Simulation summary

Crystal, Space group, Case, Functional, Remark, Result, observed
C54 TiGe2, Fddd, "(010) surface, 8.5 Å film", r²SCAN, -, surface energy γ 1.3 J/m2, -
Li4Ag2PbBi, R3m, "In substituting for Li (next to 4 Ag and 4 Li), 1 in 16", GGA-PBE, doubtful: it includes the strain energy of another functional's geometry, substitutional energy 0.9 eV, -
ordered In0.5Ga0.5N(11-20) slab, "R3m, #160", film 8.4 angstroms in thickness, GGA-PBEsol, -, surface energy γ 1.4 J/m2, -
PtNiGe2(010) slab, "Pmc21, #26", film 6.0 angstroms in thickness, GGA-PBEsol, -, mean NN distance 2.389 Å; film thickness t from the outermost nuclear positions 4.507 Å; smallest interatomic separation 2.372 Å, -
ordered Hf0.25Zr0.25Ti0.5O2, "Pm, #6", -, r²SCAN0, -, calculated energy band gap 5.5 eV, -
ilmenite-type CaSnO3, -, -, GGA-PBEsol, -, atomic volume 13 Å^3/atom, volume = 13.29 Å³/atom (diffraction)
Ge2SiC, "Pmn21, #31", -, GGA-PBEsol, -, atomic volume 15 Å^3/atom, -
Ac3In, "P63/mmc, #194", "substitutional Hf impurity at the Ac site, 1 out of 18", r²SCAN, -, substitutional energy 1.5 eV, -
ordered MgSn0.5Si0.5N2(100) slab, "I-4, #82", film 9.5 angstroms in thickness, PBE+D3, doubtful: the gap is so narrow that the bands may be crossed or inverted, calculated energy band gap 0.0 eV, -
TaPtSi2, Pmn21, "(100) surface, 5.2 Å film", PET-OMat-S (machine-learned potential), -, surface energy γ 1.6 J/m2, -
Ti3C2F, P-4m2, "As substituting for C, 1 in 8", GGA-PBE, doubtful: it includes the strain energy of another functional's geometry, substitutional energy 0.7 eV, -
CaPd2As2, -, "slab cut parallel to the (100) plane, thickness: approx. 9 Å, indexing: ordered cell, substitution: Sb for outermost As", GGA-PBEsol, -, E_vac − EF 4.3 eV, -
ordered Ba0.5Sr0.5Ti0.5Zr0.5O3, "Pmmm, #47", -, GGA-PBE, doubtful: it includes the strain energy of another functional's geometry, mixing enthalpy with respect to P4/mmm Ba2TiZrO6 and P4/mmm Sr2TiZrO6 2.508 meV per atom, -
RhSi, -, "slab cut parallel to the (010) plane, ≈9 Å thick, Rh → Ir substitution at the outermost Rh sites", r²SCAN, -, mean density of states in a window of roughly ±0.2 eV centred on EF 0.267 states/eV per atom, -
Pt2Ni2GeSi3, Pm, -, GGA-PBEsol, -, mean density of states in a window of roughly ±0.4 eV centred on EF 0.260 states/eV per atom, -
In2CO, "P3m1, #156", -, GGA-PBEsol, -, atomic volume 16 Å^3/atom, -
Tl3NS3, "R3m, #160", -, GGA-PBE, doubtful: the gap is so narrow that the bands may be inverted, harmonic average of the effective mass of holes over crystal directions 0.679 m_e, -
B19 WIr(001) slab, -, film 9.7 angstroms in thickness, GGA-PBE, -, mean density of states in a window of roughly ±0.2 eV centred on EF 0.857 states/eV per atom, -
YScGeSiO7, "P1, #1", -, GGA-PBEsol, doubtful, harmonic average of the effective mass of holes over crystal directions 2.290 m_e, -
zinc-blende AlN(110) slab, -, film 9.3 angstroms in thickness, PBE0@PBE, -, calculated minimum vertical band gap 4.919 eV, "AlN (F-43m): smallest direct gap = 5.93 eV (film, spectroscopic ellipsometry)"
CdZnSb3I(010) slab, "Cc, #9", film 15.0 angstroms in thickness, LDA, -, surface energy γ 0.7 J/m2, -
BaSrZnAs2, P3m1, "(11-20) surface, 6.6 Å film", GGA-PBEsol, -, mean NN distance 2.725 Å; film thickness t from the outermost nuclear positions 5.889 Å; smallest interatomic separation 2.319 Å, -
MnP-type NiSi(100) slab, -, film 5.1 angstroms in thickness, revPBE, -, mean density of states in a window of roughly ±0.2 eV centred on EF 0.737 states/eV per atom, -
Al3NPAs(11-20) slab, "P3m1, #156", film 3.7 angstroms in thickness, GGA-PBEsol, -, EA 3.9 eV, -
Mg3Au(0001) slab, "P63/mmc, #194", film 8.5 angstroms in thickness, GGA-PBE, -, mean density of states in a window of roughly ±0.2 eV centred on EF 0.389 states/eV per atom, -
MoW2N3, R32, "neutral W vacancy, 24-atom cell", r²SCAN, -, mean density of states in a window of roughly ±0.4 eV centred on EF 0.422 states/eV per atom, -
Mo4BCP2, P-3m1, "Cl substituting for P, 1 in 8", PET-MAD-S 1.6 (machine-learned potential), -, substitutional energy 0.7 eV, -
WNb3, Pmmm, "Ta substituting for Nb (site 1 of 3), under -0.8% of biaxial strain in the (100) plane ({110} on the underlying cubic axes), 16.7% Ta", GGA-PBEsol, -, mean density of states in a window of roughly ±0.4 eV centred on EF 0.999 states/eV per atom, -
Ga2S2Te, "I41md, #109", "neutral Ga vacancy defect, 30 atoms/cell", GGA-PBE, -, "avg. 1NN radial relaxation around the defect (+ outward, − inward) -0.279 Å; maximum atomic displacement in the host lattice 1.142 Å", -
MoGeSi(110) slab, "I4mm, #107", film 4.6 angstroms in thickness, GGA-PBE, -, E_vac − EF 4.2 eV, -
2H-VS2, -, "2D form, 2 layers thick", LDA, doubtful, cleavage energy 0.4 J/m2, -
orthorhombic MgGeN2(100) slab, "Pna21, #33", film 10.9 angstroms in thickness, WC, -, EA 3.2 eV, -